Computed values

## gallium aluminum nitride (Ga3AlN4) (space group I-42m), +2.4% (001) biaxial strain
DFT-r2SCAN results
computed band gap: 2.5 eV
experiment: Al0.25Ga0.75N (alloy, amorphous): optical gap = 4.1 eV (film, from transmission cutoff near 300 nm, UV-visible transmission)

## tantalum arsenide (TaAs) (space group I41md), [001] axis strained uniaxially by +1.5%
HISS results
computed band gap: 0.0 eV

## HfMo2CN2 (space group I4mm), constrained to the HfNb2CN2 lattice
DFT-HSE06 results
computed band gap: 0.0 eV

## Ba2OTe (space group P4/nmm)
CAM-B3LYP results
computed band gap: 5.4 eV
experiment: optical gap = 2.93 eV (for light polarised perpendicular to c, at an unstated temperature, by optical absorption, on a thin flake of a single crystal)

## zinc-blende CuO, [110] axis strained uniaxially by -1.2%
PBEsol+DMFT results
computed band gap: 3.0 eV

## AsNO (space group Cc)
DFT-HSE06 results
computed band gap: 4.2 eV

## tantalum germanide (TaGe2) (space group Fddd)
HSEsol results
computed band gap: 0.0 eV
experiment: TaGe2 (C40, P6222): band gap = 0 eV (a metal, no gap)

## Bi2O2S (space group P-3m1), +1% (0001) biaxial strain
DD-r²SCANH results
computed band gap: 2.4 eV

## K2NiF2Br2 (space group C2/m)
GW (G0W0@r²SCAN) results
computed band gap: 5.2 eV

## NaCl-type LaO, -1.5% (001) biaxial strain
rVV10 results
computed band gap: 0.0 eV
experiment: unstrained LaO (NaCl type, Fm-3m): band gap = 0 eV (metallic, no gap)

## GaAl3P2As2 (space group Amm2), under an applied pressure of 6 GPa
GLLB-SC results
computed band gap: 2.0 eV

## SrCaLa4In2N2 (space group I4/mmm), +3.6% uniaxial strain along [110], other dimensions held
DFT-PBEsol results
computed band gap: 0.0 eV

## Cu3AsS4 (space group P-43m), +0.8% biaxial strain in the (001) plane
DFT-HSE06 results
remark: doubtful
computed band gap: 0.4 eV
experiment: unstrained Cu3AsS4 (phase not stated): band gap = 1.24 eV (298 K)

## bismuth molybdenum nitride (BiMoN3) (space group Cmcm), constrained to the YMoN3 lattice
DFT-HSE06 results
computed band gap: 1.0 eV

## TaCoCu4 (space group F-43m), on the lattice of TaIrCu4
DFT-PBEsol results
computed band gap: 0.0 eV

## gallium aluminum antimonide (Ga3Al2Sb5) (space group I-4m2)
DFT (LDA) results
computed band gap: 0.5 eV
experiment: Al0.4Ga0.6Sb (alloy, F-43m): band gap = 1.16 eV (300 K, cast ingot, p-type 8.6e17 to 2.8e18 cm-3, optical)

## intermetallic CsMg4Bi3 (space group P4/mmm)
DFT-PBEsol results
computed band gap: 0.5 eV

## magnesium zinc oxide (MgZn4O5) (space group R3m)
PBEsol+D4 results
computed band gap: 0.9 eV
experiment: Zn0.8Mg0.2O (alloy, wurtzite, P63mc): optical gap = 3.75 eV (film, 300 K, nominal composition, Mg fraction 0.1725 by EDX, Tauc plot of absorption)

## Pb2Zn2SSe3 (space group R3m), on the lattice of Hg2Zn2SSe3
DFT-HSE06 results
computed band gap: 1.0 eV

## Hf3SnO8 (space group P-43m)
LDA (VWN) results
computed band gap: 4.0 eV

## InGa2BN4 (space group R3m)
DSH results
computed band gap: 2.3 eV

## SiGe (space group P4322), [001] axis strained uniaxially by -1.2%
DFT-PBEsol results
computed band gap: 0.2 eV
experiment: Si0.5Ge0.5 (alloy, amorphous): optical gap = 1.43 eV (film, hydrogenated a-Si,Ge:H, about 50 at.% Ge, magnetron sputtered, Tauc plot)

## zirconium rhodium gallium germanide (Zr3RhGa3Ge2) (space group P-62m)
MS-PBEl results
computed band gap: 0.0 eV

## AuCoS2 (space group P63/mmc)
DFT-HSE06 results
computed band gap: 1.3 eV

## strontium gallium silicide (Sr2GaSi) (space group Amm2)
MS2 results
computed band gap: 0.0 eV

## NiPSe3 (space group C2/m), +3.6% equibiaxial strain in (001), other strain components zero
DFT-HSE06 results
remark: not the ground state
computed band gap: 1.7 eV
experiment: unstrained NiPSe3 (C2/m): optical gap = 1.2 eV

## intermetallic Hf2MoCu (space group Fm-3m)
SCAN results
computed band gap: 0.0 eV

## zinc-blende ZnO
mBEEF results
computed band gap: 1.3 eV
experiment: band gap = 3.27 eV (zinc blende)

## Y4Te3Se2S2 (space group C2)
DD-RSH-CAM results
computed band gap: 2.3 eV

## WTa2S5Te (space group P3m1)
DFT (LDA) results
computed band gap: 0.0 eV

## strontium calcium antimonide (SrCa2Sb2) (space group P-3m1)
DFT-HSE06 results
computed band gap: 1.8 eV

## Fr2NbSeCl5 (space group I4mm)
DSH results
computed band gap: 4.1 eV